BaCO3 (Pnma): theory against experiment

Formation energy: calculated: SevenNet-l3i5 (machine-learned potential) -2.298 eV/atom; GGA-PBE -2.246 eV/atom; LDA -2.553 eV/atom | measured: -1216.3 kJ/mol, or -2.5212 eV/atom (formation enthalpy, witherite, 298 K); -1219 kJ/mol, or -2.527 eV/atom (formation enthalpy, witherite, 298 K); -1217 kJ/mol, or -2.523 eV/atom (formation enthalpy, 298 K); -1218.8 kJ/mol, or -2.5264 eV/atom (formation enthalpy, witherite, 298.15 K)
Volume: calculated: PET-OMAD-S (machine-learned potential) 16.5 Å³/atom; LDA 14.33 Å³/atom; MACE-MPA-0+D3(BJ) (machine-learned potential) 15.54 Å³/atom; GGA-PBE 17.28 Å³/atom; PET-OMat-S+D3(BJ) (machine-learned potential) 15.55 Å³/atom; SevenNet-l3i5 (machine-learned potential) 15.97 Å³/atom; PBE+D3(BJ) 15.79 Å³/atom | measured: 15.19 Å³/atom (diffraction); 15.23 Å³/atom (diffraction); 15.23 Å³/atom (298 K, diffraction)
Density: calculated: GGA-PBE 3.76 g/cm³; LDA 4.574 g/cm³ | measured: 4.219 g/cm³ (witherite); 4.3 g/cm³ (288 K)